| crystal | space group | method | remark | result |
|---|---|---|---|---|
| CoSiTe | P2<sub>1</sub>/c | DFT (r2SCAN) | - | magnetization M 0.0 μB per atom |
| BLiMgO<sub>3</sub> | P-1 | hybrid DFT (HSE06) | - | formation energy per atom -2.6 eV atom⁻¹ |
| B<sub>8</sub>I<sub>6</sub>S<sub>3</sub>Se<sub>12</sub> | P-6c2 | r2SCAN+rVV10 | - | formation energy per atom -0.2 eV atom⁻¹ |
| AlLi<sub>2</sub>Mn<sub>3</sub>O<sub>8</sub> | C2/m | r2SCAN+U | the magnetic order is undecided | magnetization M 0.0 μB per atom |
| K2Sr(O2)2 | P63/mmc | DFT (r2SCAN) | - | mean atomic volume 16 A^3/atom |
| KCuS | Cmcm | r2SCAN+rVV10 | - | density 3.09 g/cm^3; energy above the lowest-energy combination of other phases 36 meV/atom; cohesive energy E<sub>c</sub> 3.53 eV atom⁻¹ |
| PdPtSnTm | F-43m | DFT (PBE) | - | formation energy per atom -0.9 eV atom⁻¹ |
| S<sub>3</sub>Tm<sub>2</sub> | R-3 | the Hubbard-I limit (on PBEsol, with multiplets scaled to measurement) | - | f-ion valence in the Hubbard-I approximation 3; energy cost of promoting an electron from the occupied bands into the f states within Hubbard-I 3.5 eV |
| BaO<sub>3</sub>Si | P2<sub>1</sub>2<sub>1</sub>2<sub>1</sub> | DFT (r2SCAN) | - | mean atomic volume 16 A^3/atom |
| ordered Cs<sub>0.5</sub>Na<sub>0.5</sub>AgTe | P-6m2 | DD-r2SCANH with spin-orbit coupling | - | theoretical band gap E<sub>g</sub> 1.2 eV |
| Po<sub>3</sub>Sb<sub>2</sub> | R-3m | r2SCAN+D4 | - | E<sub>exfol</sub> 22.5 meV/Å² |
| BaSe<sub>2</sub> | C2/c | hybrid DFT (HSE06) | - | theoretical minimum direct band gap 1.75 eV |
| BiIrSe2S | Pnma | r2SCAN+rVV10 | - | magnetization M 0.0 μB per atom |
| HgS<sub>4</sub>Y<sub>2</sub> | Fd-3m | DFT (r2SCAN) | - | magnetization M 0.0 μB per atom |
| ordered Cs<sub>0.5</sub>Rb<sub>0.5</sub>SrF<sub>3</sub> | R3 | hybrid DFT (HSE06) | - | theoretical band gap E<sub>g</sub> 7.9 eV |
| Au<sub>3</sub>Mg<sub>2</sub>Pt | P4/mmm | DFT (r2SCAN) | - | theoretical band gap E<sub>g</sub> 0.0 eV |